First-principles data

Within PBE0, a neutral As vacancy (4-fold site) in Al3B3P4As2 (space group P3m1) (48-atom cell) (remark: doubtful: the step to a band edge, which was taken from another method's bands, may not hold here) is found to have a calculated largest energy gap near the Fermi level of 0.796 eV and a calculated E$_{gap}$ (HOMO-LUMO) of 0.796 eV.

Within r2SCAN meta-GGA, a neutral Li interstitial in CuIn5Se8 (space group C2) (28-atom cell) is found to have a calculated largest energy gap near the Fermi level of 0.300 eV and a calculated E$_{gap}$ (HOMO-LUMO) of 0.000 eV. Experimentally, undoped CuIn5Se8 (phase not stated) has a band gap of 1.32 eV (ordered vacancy compound).

Within HSE06 hybrid DFT, the point defect Au$_\text{Ta}$ in fergusonite TaYO$_4$ (space group C2/c) (1 in 4) (remark: doubtful) is found to have a calculated largest energy gap near the Fermi level of 2.964 eV. Experimentally, undoped TaYO4 (C2/c) has an optical gap of 5.0 eV (single crystal, absorption edge from Tauc plots of polarized transmittance).

Within M05-2X, the point defect Y$_\text{In}$ in corundum-type In$_2$O$_3$ (1 in 12) is found to have a calculated largest energy gap near the Fermi level of 6.654 eV and a calculated E$_{gap}$ (HOMO-LUMO) of 6.654 eV. In experiments on undoped In2O3 (corundum (α), R-3c), the optical gap is 3.7 eV.

The point defect Bi$_\text{Ni}$ in Ni$_3$Cs$_2$S$_4$ (space group P6$_3$/mmc) (1 in 12) was studied in r2SCAN meta-GGA (remark: doubtful: the moment doesn't fit the electron count, so bands are partly filled on this k-mesh), where its calculated largest energy gap near the Fermi level equals 0.382 eV and its calculated E$_{gap}$ (HOMO-LUMO) equals 0.000 eV.

tetradymite-type Bi$_2$Te$_2$Se was studied in ωB97X, where its calculated largest energy gap near the Fermi level equals 4.651 eV and its calculated E$_{gap}$ (HOMO-LUMO) equals 4.651 eV. In experiments on it, the band gap is 0.26 eV (tetradymite, rhombohedral, powder, 300 K, diffuse reflectance FT-IR).

Al$_{28}$In$_7$As$_{12}$S$_2$Sb$_{21}$ (space group P1) (close pair) was studied in HSE06 hybrid DFT, where its calculated largest energy gap near the Fermi level equals 0.627 eV and its calculated E$_{gap}$ (HOMO-LUMO) equals 0.627 eV.

The point defect Ba$_\text{La}$ in LuYLa$_2$O$_6$ (space group P2$_1$/c) (1 in 8) was studied in HSE06 hybrid DFT, where its calculated largest energy gap near the Fermi level equals 5.144 eV, its calculated E$_{gap}$ (HOMO-LUMO) equals 1.160 eV, its cell spin magnetic moment equals 1 μ_B and its maximum local spin moment equals 0.759 μ_B.

Within GGA-PBEsol, the point defect Zn$_\text{Al}$ (site 2 of 2) in Al$_2$GaIn$_3$As$_6$ (space group Pm) (1 in 4) is found to have a calculated largest energy gap near the Fermi level of 0.263 eV and a calculated E$_{gap}$ (HOMO-LUMO) of 0.000 eV.

Within r2SCAN+rVV10, the point defect Se$_\text{Mo}$ in MoO$_3$-II (12.5% Se) is found to have a calculated largest energy gap near the Fermi level of 2.100 eV and a calculated E$_{gap}$ (HOMO-LUMO) of 2.100 eV. Measurements on undoped MoO3 (orthorhombic alpha-MoO3, Pnma) find a band gap of 3.2 eV.

Within SOGGA, ZnSr$_2$S$_3$ (space group Pnma) is found to have a calculated largest energy gap near the Fermi level of 2.242 eV and a calculated E$_{gap}$ (HOMO-LUMO) of 2.242 eV.

The point defect V$_\text{Ca}^{×}$ (next to 1 As, 3 Br and 2 P) in Ca$_4$PAsBr$_2$ (space group P2/m) (32-atom cell) was studied in DD-PBE0, where its calculated largest energy gap near the Fermi level equals 1.388 eV, its calculated E$_{gap}$ (HOMO-LUMO) equals 1.034 eV, its cell spin magnetic moment equals 2 μ_B and its maximum local spin moment equals 0.230 μ_B.

Within PBEsol+D3(BJ), Ba substituting for Rb in RbMgH2F (space group P4/mmm) (1 in 8) is found to have a calculated largest energy gap near the Fermi level of 2.379 eV and a calculated E$_{gap}$ (HOMO-LUMO) of 0.000 eV.

The point defect Sn$_\text{Ga}$ in GaPSe$_4$ (space group P$\bar{4}$2c) (1 in 4) was studied in TM, where its calculated largest energy gap near the Fermi level equals 0.689 eV and its calculated E$_{gap}$ (HOMO-LUMO) equals 0.060 eV.

TlHCl$_2$ (space group P2$_1$/m) was studied in HSE06 hybrid DFT, where its calculated largest energy gap near the Fermi level equals 4.401 eV and its calculated E$_{gap}$ (HOMO-LUMO) equals 4.401 eV.

CaSrBa$_2$Te$_4$ (space group P2/m) was studied in HSE06 hybrid DFT, where its calculated largest energy gap near the Fermi level equals 2.259 eV and its calculated E$_{gap}$ (HOMO-LUMO) equals 2.259 eV.

Within rVV10, Sn$_2$Ge$_2$STe$_3$ (space group Pm) is found to have a calculated largest energy gap near the Fermi level of 0.431 eV and a calculated E$_{gap}$ (HOMO-LUMO) of 0.431 eV.

Within HSE06 hybrid DFT, MnMgF$_4$ (space group P2$_1$/c) is found to have a calculated largest energy gap near the Fermi level of 5.538 eV, a calculated E$_{gap}$ (HOMO-LUMO) of 5.538 eV and a maximum local spin moment of 4.448 μ_B.

The point defect Al$_\text{As}^{×}$ in Al$_4$P$_2$AsSb (space group I$\bar{4}$) (40-atom cell) was studied in PBEsol0 (remark: doubtful), where its calculated largest energy gap near the Fermi level equals 1.216 eV.

Within GW (G₀W₀@PBEsol), the point defect W$_\text{Te}$ in double perovskite MgBa$_2$TeO$_6$ (1 in 4) is found to have a calculated largest energy gap near the Fermi level of 4.751 eV and a calculated E$_{gap}$ (HOMO-LUMO) of 4.751 eV.

A neutral Te vacancy (next to 2 Be and 2 Cd) in BeCd4Te5 (space group Imm2) (30-atom cell) was studied in GGA-PBEsol, where its calculated largest energy gap near the Fermi level equals 1.168 eV and its calculated E$_{gap}$ (HOMO-LUMO) equals 1.168 eV.

Within DFT-LDA, the point defect S$_\text{i}^{×}$ in ZnHgSTe (space group I2$_1$2$_1$2$_1$) (32-atom cell) is found to have a calculated largest energy gap near the Fermi level of 0.261 eV and a calculated E$_{gap}$ (HOMO-LUMO) of 0.261 eV.

Ga$_7$P$_4$As$_3$ (space group Cm) was studied in HSE06 hybrid DFT, where its calculated largest energy gap near the Fermi level equals 1.974 eV and its calculated E$_{gap}$ (HOMO-LUMO) equals 1.974 eV.

Within HSEsol, a sheet of Ca2MnI6 is found to have a calculated largest energy gap near the Fermi level of 4.240 eV, a calculated E$_{gap}$ (HOMO-LUMO) of 4.240 eV and a maximum local spin moment of 4.555 μ_B.

The point defect Ir$_\text{Y}$ in Y$_2$C$_3$N$_6$ (space group P$\bar{1}$) (1 in 6) was studied in DD-PBE0, where its calculated largest energy gap near the Fermi level equals 3.026 eV and its calculated E$_{gap}$ (HOMO-LUMO) equals 3.026 eV.

Within rSCAN, IrAsTe (space group P213) is found to have a calculated largest energy gap near the Fermi level of 1.092 eV and a calculated E$_{gap}$ (HOMO-LUMO) of 1.092 eV.

Within DD-RSH-CAM, the point defect Sb$_\text{Se}$ in CuNa$_4$KO$_2$Se (space group P4/mmm) (1 in 4) is found to have a calculated largest energy gap near the Fermi level of 1.481 eV, a calculated E$_{gap}$ (HOMO-LUMO) of 0.000 eV, a cell spin magnetic moment of 1 μ_B and a maximum local spin moment of 0.539 μ_B.

Zn substituting for Al in La2FeAlO6 (space group C2/m) (1 in 4) was studied in GGA-PBEsol (remark: not the ground state; doubtful), where its calculated largest energy gap near the Fermi level equals 0.416 eV.

A neutral S vacancy (site 2 of 3) in Zn6S3Se2Te (space group P3m1) (36-atom cell) was studied in PBEsol+D3(BJ), where its calculated largest energy gap near the Fermi level equals 0.252 eV and its calculated E$_{gap}$ (HOMO-LUMO) equals 0.252 eV.

Within r2SCAN meta-GGA, the point defect S$_\text{O}$ in BaB$_2$PbO$_6$ (space group R$\bar{3}$) (1 in 24) (remark: doubtful) is found to have a calculated largest energy gap near the Fermi level of 2.589 eV.

Within r2SCAN+rVV10, CN (space group Pnnm) is found to have a calculated largest energy gap near the Fermi level of 4.148 eV and a calculated E$_{gap}$ (HOMO-LUMO) of 4.148 eV.

Within r2SCAN50, Ca$_5$As$_4$P$_4$ (space group C2/m) is found to have a calculated largest energy gap near the Fermi level of 3.943 eV and a calculated E$_{gap}$ (HOMO-LUMO) of 3.943 eV.